| Compound | Symmetry | Functional | Result | lab value |
|---|---|---|---|---|
| Ir2NiW | Cmcm | PBEsol | elastic shear modulus 134 GPa; elastic modulus 355 GPa | - |
| AgScS2 | C2221 | r2SCAN+rVV10 | volumetric mass density 4.60 g/cm3; energy above the convex hull of competing phases -11 meV/atom; cohesive energy (E_coh) 4.82 eV/atom | - |
| BiCl2CuS | Cmc21 | HSE06 | theoretical band gap 1.67 eV | BiCl2CuS (Cmcm): band gap 1.44 eV (polycrystal, optical transmission) |
| Li6Si2O7 (hexalithium disilicate) | P-421m | r2SCAN | enthalpy of formation -2.61 eV/atom | - |